With PET-OMAD-S (machine-learned potential), we obtain for zincblende CSi ((111) in-plane biaxial strain of +3%) an E(ε) − E(0) of 30.42 meV atom⁻¹ and a ⟨σ_∥⟩ (tension positive) of 14.84 GPa. Calculations on S5Se3W4 (Cm) (ε_[001] = +1%, uniaxial) with PBE+D3(BJ) yield a hole conductivity effective mass (directional harmonic mean) of 0.682 mₑ, an E(ε) − E(0) of 1.189 meV atom⁻¹ and a tension-positive uniaxial stress of 2.158 GPa. Calculations on FH2La (P4/mmm) with PET-MAD-S 1.6 (machine-learned potential) yield a mean atomic volume of 26 A^3/atom. Calculations on GaN2Sc (P3m1) with PBEsol yield a lowest ω_opt(Γ) (< 0 if imaginary) of 146.0 cm^-1. Calculations on In4N8Sc3Y (P3m1) ((11-20) in-plane biaxial strain of -1%) with r2SCAN yield a hole conductivity effective mass (directional harmonic mean) of 1.558 mₑ, an E(ε) − E(0) of 1.710 meV atom⁻¹ and a ⟨σ_∥⟩ (tension positive) of -1.568 GPa. With HSE03, we obtain for La2O6TiZn (R-3) a calculated lowest direct band-gap energy E_dir of 4.474 eV. When La2O6TiZn (P21/c) is measured, the band gap is 3.9 eV (powder, diffuse reflectance). With SevenNet-l3i5 (machine-learned potential), we obtain for Hg3MgTe5Zn (Cm) a lowest ω_opt(Γ) (< 0 if imaginary) of 21.68 cm^-1. Calculations on O3Sn2Zn (P4/nmm) with rev-vdW-DF2 yield a mean atomic volume of 17 A^3/atom. With PBE, we obtain for AgCu3Ni2Sn2 (Amm2) (16 GPa) a distance from copper to the furthest atom in its first coordination sphere of 2.806 angstrom and a volumetric change of -9.860 %. With SevenNet-l3i5 (machine-learned potential), we obtain for GaN5Sc2Y2 (R3m) (under biaxial strain of -3% in the (0001) plane, other dimensions fixed) an E(ε) − E(0) of 32.31 meV atom⁻¹ and a ⟨σ_∥⟩ (tension positive) of -14.41 GPa. Calculations on MoPtSi (I4mm) with PBEsol yield a ΔE_f of -0.3 eV atom⁻¹. Calculations on Al2CeO6Pb (R32) ((0001) in-plane biaxial strain of -2.4%) with PBE yield an a-axis length of 5.273 angstrom, a lattice parameter c of 13.33 angstrom, a mass per unit volume of 7.717 g/cm3, an average distance from each atom to its closest neighbor of 1.991 angstrom, a d_min(Ce–first shell) of 2.267 angstrom and a distance from cerium to the furthest atom in its first coordination sphere of 2.267 angstrom. With PBE, we obtain for NbW (Cmmm) (-1.5% uniaxial strain along [010]) a N(E) within ~0.2 eV of E_F of 0.648 states/eV per atom, a mean carrier speed at the Fermi energy of 7.280 10⁵ m/s, an E(ε) − E(0) of 2.084 meV atom⁻¹ and a tension-positive uniaxial stress of -2.795 GPa. Calculations on TaNbN2 (P4/mmm) with PET-OMat-S (machine-learned potential) (remark: without LO-TO splitting) yield a highest phonon wavenumber at q = 0 (without LO–TO splitting) of 432 cm^-1. Calculations on LaYO2F2 (R3m) with r2SCAN (remark: doubtful: it includes the strain energy of another functional's geometry) yield a ΔE_f of -4.2 eV atom⁻¹. With PBE, we obtain for AlInN2 (R3m) a calculated lowest direct band-gap energy E_dir of 0.753 eV. Experiment gives Al0.5In0.5N (alloy, wurtzite, P63mc) an optical gap of 2.56 eV (film, sputtered on sapphire, degenerate n-type 10^20-10^21 cm-3, Burstein-Moss shifted).